Simulation summary

[DFT-r2SCAN] monoclinic AgBaS2SeY in P2_1/m: mean atomic volume = 26.0 Å³/atom
[r2SCAN+rVV10] rhombohedral ordered Hg0.5Zn0.5Se0.5S0.5(01-15) surface in R3m (remark: may be polar): specific surface energy = 0.55 J m-2
[DFT-HSE06] tetragonal AlCuK2P2 in P-4m2: computed E_g = 1.04 eV
[DFT-r2SCAN] Na2CuAs in Cmcm: bulk modulus K = 34 GPa
[DFT-r2SCAN] NaZr7Al6C10Bi2 in P-3m1: area-weighted mean surface energy from the Wulff construction = 0.70 J m-2, fraction of the Wulff shape covered by the predominant {hkl} family = 74 %, degree of flatness of the equilibrium particle shape = 5.23, particle elongation (Gibbs–Wulff construction) = 1, ΔE_f (5 nm particle) = -0.514 eV per atom
[DFT-r2SCAN] Cu4PSe4I in I-4: formation energy per atom = -0.20 eV per atom
[HSEsol] triclinic CdLa2O12PdPtSm2Zn in P-1: mean atomic volume = 12.4 Å³/atom
[DFT-r2SCAN] hexagonal MoSe2 in P-6m2: high-frequency dielectric constant ε_∞ (r2SCAN) = 11.19 [measured: MoSe2 (2H, P63/mmc): electronic permittivity 17.1 (in the basal plane, infrared reflectivity)]
[DFT-r2SCAN] L12 ScIr3 in Pm-3m: average energy of a set of vacancies = 2.01 eV
[DFT-r2SCAN] trigonal Ga5Ni6Zn in P-3m1: formation energy per atom = -0.35 eV per atom
[DFT-r2SCAN] ErCoSi in Pnma (remark: 4f moments left out): E(lowest non-FM order) − E(FM) = -27 meV per magnetic atom
[RPBE] hexagonal LaNi2Zn3(11-20) surface in P6/mmm: DFT-RPBE adsorption energy E_ads of N = -1.28 eV
[r2SCAN+rVV10] orthorhombic GaNaSe2 in Pna2_1: bulk modulus K = 25 GPa
[r2SCAN+rVV10] Pa(OH)5·H2O in Cm, (010) surface (remark: a learned potential puts a cut that couldn't be used 0.10 J/m² lower): depth of the valence band maximum below the vacuum level in semilocal DFT = 6.90 eV, electron affinity χ from a semilocal functional = 3.35 eV
[DFT-r2SCAN] hexagonal Hg3N12Nb13 in P-6m2: mean atomic volume = 12.2 Å³/atom
[DFT-r2SCAN] trigonal La2Pd2Se in P-3m1, neutral Se vacancy: total magnetic moment change ΔM upon vacancy formation = 0.69 Bohr magnetons
[DFT-r2SCAN] SrCa2(O2)3 in C2/c: E_ST (hole) = 0.93 eV, depth of the hole polaron level = 2.28 eV
[DFT-r2SCAN] tetragonal AgHfTe(001) surface in P4/nmm, slab: large: r2SCAN-calculated hydrogen adsorption energy ΔE_H = -0.39 eV, r2SCAN-calculated chlorine adsorption energy ΔE_Cl = -1.78 eV, difference in adsorption energies (H minus Cl) at the r²SCAN level = 1.38 eV
[r2SCAN+rVV10] InGaI3 in P21/c, (20-1) surface: specific surface energy = 0.20 J m-2
[DFT-HSE06] defect chalcopyrite Al2CdSe4 in I-4: computed direct band gap = 3.09 eV [measured: band gap 3.07 eV (single crystal, 85 K, transmittance and reflectance)]
[DFT-r2SCAN] trigonal O9Si4Sr in P321: shear modulus = 71 GPa, elastic modulus = 179 GPa
[DFT-HSE06] monoclinic Mn2O3 in C2/c: maximum atomic magnetic moment μ_max = 3.24 Bohr magnetons, magnetic polarization J = 0.00 T, E(lowest non-FM order) − E(FM) = -49 meV per magnetic atom [measured: Mn2O3 (Pbca): ordered moment 3.1 μB (for Mn, 2 K, neutron powder diffraction)]
[DFT-r2SCAN] tetragonal NiPb(001) surface in P4/nmm (remark: on the second side of (001), next to Pb): dissociative adsorption barrier of gas-phase H2S (r2SCAN) = 1.00 eV, r2SCAN activation energy for dissociation of adsorbed H2S = 1.11 eV, r2SCAN transition-state energy for H2S dissociation = 1.00 eV, final-state energy for H2S dissociation onto adjacent sites (r2SCAN) = 0.39 eV
[DFT-r2SCAN] tetragonal AcRu2Si2 in I4/mmm: net magnetization = 0.00 μB per atom